We ran PET-OMAD-S (machine-learned potential) on Ti in R-3m ([1-100] axis strained uniaxially by +0.8%) and found that its atomic volume is 16.7 A^3/atom. Measurements on unstrained Ti (P63/mmc) find a volume of 17.66 Å³/atom (diffraction).
We ran DFT-PBEsol on CaTiPb2O6 in P4mm (-0.75% biaxial strain parallel to (001)) and found that its atomic volume is 14.0 A^3/atom.
We ran MACE-MPA-0 (machine-learned potential) on WCo7 in Fm-3m and found that its atomic volume is 11.4 A^3/atom.
When ScWN3 in R3c is calculated with DFT-PBEsol, the atomic volume is 11.4 A^3/atom.
We ran MACE-MPA-0 (machine-learned potential) on MgCdNi4Ga2 in Cmmm and found that its atomic volume is 13.5 A^3/atom.
We ran DFT-PBEsol on Ga2BPAs2 in Imm2 (+2% biaxial strain in the (001) plane) and found that its atomic volume is 18.9 A^3/atom.
We ran DFT-r2SCAN on Al2S3 in I41md and found that its atomic volume is 23.9 A^3/atom.
We ran DFT-PBEsol on HfTaW2Ge2 in P4mm and found that its atomic volume is 16.6 A^3/atom.